Simulation summary

Sc₂VPO₈ in I-4m2, P = 6 GPa; GGA-PBEsol (remark: doubtful: two programs disagree under PBEsol); hole mass (harmonic mean over directions) 4.904 m_e
Al2RuCu2 in I4/mmm; r²SCAN; calculated band gap 0.00 eV
Cs₂MnF₂Br₄ in I4/mmm; MACE-MPA-0 (machine-learned potential); volume 34.5 Å³ per atom
lanthanum titanium trioxide in Imma; GGA-PBEsol; volume 12.0 Å³ per atom [lab value: LaTiO3 (Pm-3m): volume = 12.05 Å³/atom (diffraction)]
ε-indium monoselenide in P-6m2; r2SCAN+D3(BJ); formation energy -0.67 eV per atom [lab value: InSe (R3m): formation enthalpy = -118 kJ/mol (at 298 K)]
Pb₂ZnNSb in P2₁/m; MGGAC (remark: doubtful); density of states within about 0.2 eV of the Fermi level 0.291 states/eV per atom
NpNi2Ge2 in I4/mmm; HLE17; net magnetic moment 0.00 μB per atom
Mn₃NiAl₄ intermetallic in Pmmm; SCAN+rVV10; density of states within about 0.4 eV of the Fermi level 0.445 states/eV per atom; spin polarisation near the Fermi level -22.01 %; largest spin moment on one atom 3.244 μB
Ir₂HgGa intermetallic in P4₂/mmc; r²SCAN; density of states within about 0.4 eV of the Fermi level 0.433 states/eV per atom
In3Al2P4Sb in R3m; mTASK; mean electron effective mass 0.16 electron masses
lanthanum cobalt germanide LaCoGe₃ in I4mm; HSE; volume 18.3 Å³ per atom [lab value: volume = 18.67 Å³/atom (diffraction)]
HfAg₈ intermetallic in I4/mmm; SevenNet-0 (machine-learned potential); lowest optical phonon at the zone centre (negative if imaginary) 68.63 cm⁻¹
Mg2InSbO6 in R3, -1% uniaxial strain along [0001]; HSE; mean transverse strain 0.244 %
SrInGaO4 in Imma; r²SCAN; mean electron effective mass 0.30 electron masses
Ir₂PtPd intermetallic in P4/mmm; GGA-PBEsol; elastic Debye temperature 363.6 K
yttrium copper germanide Y₃Cu₄Ge₄ in Immm, under uniaxial strain of +1.5% in the [001] direction; r²SCAN (remark: doubtful: the average over energy may be far from the value at the Fermi level itself, and can even change the other way); density of states within about 0.4 eV of the Fermi level 0.212 states/eV per atom